Simulation summary

Compound & Space group & System & lab value & Method & Remark & Result \\
\hline
(100) Sn2Pb3SSe4 surface & I4/mmm, no. 139 & 8.5 Å film & - & HSE06 & - & IP 4.75 eV \\
GaNiTa & - & (110) film, about 12 Å thick, with In for the outermost Ga & - & r2SCAN & - & calculated band gap 0.00 eV \\
Co4AsSb3 & Pmm2 & P substituting for As, 1 in 4 & - & PBEsol+DMFT & - & largest paramagnetic-state d-shell local moment at long times 0.161 μB; largest unscreened (instantaneous) d-shell local moment 1.374 μB \\
(100) GaSrN surface & P4/nmm, no. 129 & 5.7 Å film & - & WC & - & EA 3.32 eV \\
SnMo6Se8 & R-3, no. 148 & neutral selenium monovacancy (3-fold site), 30-atom cell, from the pure elements & - & OFR2 & doubtful: it includes the strain energy of another functional's geometry & E_form 2.75 eV \\
NiPt5P & P4/mmm, no. 123 & - & - & HSE06 & not the ground state; doubtful & electronic density of states near the Fermi level (within about 0.4 eV) 0.578 states/eV per atom \\
Pb4SSe3 & C2/m & - & - & HSE06 & - & lattice constant a 7.493 Å; cell parameter along the b axis 4.328 Å; unit-cell edge length c 14.35 Å; theoretical density 7.957 g/cc; mean NN distance 3.050 Å; average nearest-neighbor distance around Se (CN = 6) 3.078 Å \\
(10-10) NiMg surface & P6_3/mmc, no. 194 & 12.9 Å film & - & MGGAC & - & work function φ 4.01 eV \\
AlNaP2S6 & Fdd2, no. 43 & neutral sulfur monovacancy (site 2 of 3), 40-atom cell, from the pure elements & - & PBEsol & - & E_form 1.49 eV \\
(110) Rh2TaMg surface & P4/mmm, no. 123 & 8.6 Å film & - & PBEsol+SOC & - & calculated band gap 0.00 eV \\
(110) MoV2Ti surface & F-43m, no. 216 & 6.5 Å film & - & HSE06 & doubtful: it includes the strain energy of another functional's geometry & surface energy per unit area 2.42 J m⁻² \\
Zn4Cd2S3Se3 & Pm, no. 6 & substitutional gold on the zinc site (site 1 of 4), 1 in 8 & - & SevenNet-l3i5+D3(BJ) (machine-learned potential) & - & substitutional energy 2.15 eV \\
NaNiO2 & P21/c & (010) surface, 9.0 Å film & - & HSE06 & - & EA 3.26 eV \\
ZnCaBa4 & - & (101) film, about 8 Å thick (on the ordered crystal's own axes), with Sr for the outermost Ba & - & HSE06 & - & calculated band gap 0.00 eV \\
V5S8 & C2/m, no. 12 & - & ordered moment 1.5 μB (for V, neutron diffraction) & HISS & - & calculated maximum gap around the Fermi energy 0.394 eV; calculated energy of the lowest unoccupied state relative to the highest occupied state 0.394 eV; highest spin moment of any atom 2.333 μB \\
ZrHf3S2Se6 & P3m1, no. 156 & neutral selenium on the sulfur site (site 2 of 2), 36-atom cell, from the pure elements & - & PBEsol & doubtful: it includes the strain energy of another functional's geometry & E_form 0.37 eV \\